Calculated properties

When Sr₂ErBiO₆ (P2₁/c) is calculated with DFT-HSE06, the energy of formation is -2.49 eV per atom.
When Y₅AsSe₄ (Immm) is calculated with DFT-r2SCAN, the energy of formation is -2.00 eV per atom.
We ran DFT-HSE06 on ordered ZnSe₀.₇₅S₀.₂₅ (I4̄2m) and found that its energy of formation is -0.89 eV per atom.
When Sr(VO)₂(PO₄)₂ (Fdd2) is calculated with DFT-HSE06, the energy of formation is -2.67 eV per atom.
We ran DFT-PBEsol on hP12-WB2 (P63/mmc) and found that its energy of formation is -0.38 eV per atom.
We ran DFT-r2SCAN on anti-Ruddlesden-Popper Sr4Sb2O (I4/mmm) and found that its energy of formation is -1.82 eV per atom.
We ran DFT-r2SCAN on BaVN₂ (Cmce) and found that its energy of formation is -1.29 eV per atom.
We ran DFT-r2SCAN on Y₇ScPd₄₀Sn₈ (I4/mmm) and found that its energy of formation is -0.71 eV per atom.
When LuNi₂Si₃ (I4/mmm) is calculated with DFT-r2SCAN, the energy of formation is -0.70 eV per atom.
We ran r2SCAN+rVV10 on Zr₃Cd₃O (Fd3̄m) and found that its energy of formation is -0.92 eV per atom.
When Ba3Ti3O8 (Cmmm) is calculated with DFT-r2SCAN, the energy of formation is -3.25 eV per atom.
When DyNi₂As₂ (I4/mmm) is calculated with DFT-PBEsol, the energy of formation is -0.82 eV per atom.
When ordered Hf₀.₇₅Zr₂.₂₅O (R32) is calculated with DFT-r2SCAN, the energy of formation is -1.50 eV per atom.
We ran DFT-r2SCAN on Ti6TaRe2 (C2/m) and found that its energy of formation is -0.25 eV per atom.
When Na₃GdI₂Br₄ (C2) is calculated with DFT-r2SCAN, the energy of formation is -1.80 eV per atom.
We ran DFT-r2SCAN on AgTa₂Te₄ (C2/m) and found that its energy of formation is -0.32 eV per atom.
When Ta₈W (I4/mmm) is calculated with DFT-PBEsol, the energy of formation is -0.02 eV per atom.
In experiments on Mg2SiO4 (forsterite, Pnma), the formation enthalpy is -2174.4 kJ/mol, or -3.2194 eV/atom (298 K, assessed for consistency with phase equilibria). When forsterite (magnesium orthosilicate) (Pnma) (spin polarization neglected) is calculated with r2SCAN+rVV10, the energy of formation is -3.14 eV per atom.
Experiment gives NdBi (Fm-3m) a formation enthalpy of -222.9 kJ/mol (give or take 0.022, at room temperature, by direct calorimetry). We ran DFT-r2SCAN on NaCl-type neodymium bismuthide (spin polarization neglected) and found that its energy of formation is -1.21 eV per atom.
When KCuSn₃ (I4mm) (spin polarization neglected) is calculated with r2SCAN+rVV10, the energy of formation is -0.16 eV per atom.
We ran PBE0 on Ca₃La₂Ag₂ZrF₁₈ (P3) (spin polarization neglected) and found that its energy of formation is -3.68 eV per atom.
When Zr2Al3C4 (P63/mmc) is calculated with DFT-r2SCAN, the energy of formation is -0.61 eV per atom.
When MgCd₁₁Zn₄S₁₆ (I4̄2m) is calculated with r2SCANh, the energy of formation is -0.93 eV per atom.
When ordered TiGe₁.₅Si₀.₅ (C222₁) is calculated with DFT-r2SCAN, the energy of formation is -0.41 eV per atom.